Computed values

Q: What does DFT (r2SCAN) give for hexagonal Fe3GaTe2 (space group P63/mmc, hexagonal)?
A: The compression modulus is 33 GPa.

Q: What does DFT (r2SCAN) give for rhombohedral Bi2(SeO4)3 (space group R-3, rhombohedral)?
A: The compression modulus is 20 GPa.

Task: estimate the DFT (r2SCAN) result for monoclinic Ba6ZrTi4TaN12 (space group P21/m, monoclinic).
Answer: compression modulus 112 GPa

Task: estimate the DFT (r2SCAN) result for monoclinic Sc4NbC4 (space group C2/m, monoclinic).
Answer: compression modulus 154 GPa

Task: estimate the DFT-PBEsol result for tetragonal Sc10Zr5Ru10Ag9Ga (space group I4, tetragonal).
Answer: compression modulus 140 GPa

Task: estimate the DFT (r2SCAN) result for monoclinic Sc2Zr2N3 (space group C2/m, monoclinic).
Answer: compression modulus 178 GPa

Task: estimate the r2SCAN+rVV10 result for tetragonal Hf6Ge7Se7 (space group I4/mmm, tetragonal).
Answer: compression modulus 101 GPa

Q: What does r2SCAN+U give for orthorhombic NiRh2O4 (space group Imma, orthorhombic)?
A: The compression modulus is 192 GPa.

Task: estimate the DFT-PBEsol result for monoclinic Y2NiCu3 (space group P21/m, monoclinic).
Answer: compression modulus 99 GPa

Q: What does DFT (r2SCAN) give for Co8Ga7Ge5 (space group P3m1)?
A: The compression modulus is 164 GPa.

Task: estimate the r2SCAN+U result for triclinic Mg8V15O29(BO3) (space group P1, triclinic).
Answer: compression modulus 166 GPa

Task: estimate the DFT (r2SCAN) result for orthorhombic Ba3ZnO4 (space group Pmm2, orthorhombic).
Answer: compression modulus 78 GPa

Task: estimate the r2SCAN+U result for triclinic Ni11Mn2O13 (space group P-1, triclinic).
Answer: compression modulus 202 GPa

Q: What does r2SCAN+U give for monoclinic Zn3V2O8 (space group P21/c, monoclinic)?
A: The compression modulus is 67 GPa.
Measurements on Zn3V2O8 (Cmce) find a bulk modulus of 115 GPa (powder, high-pressure XRD to 15 GPa).

Task: estimate the r2SCAN+rVV10 result for orthorhombic BiInWO6 (space group Pca21, orthorhombic).
Answer: compression modulus 111 GPa

Task: estimate the DFT (r2SCAN) result for cubic CaIr2O4 (space group Fd-3m, cubic).
Answer: compression modulus 177 GPa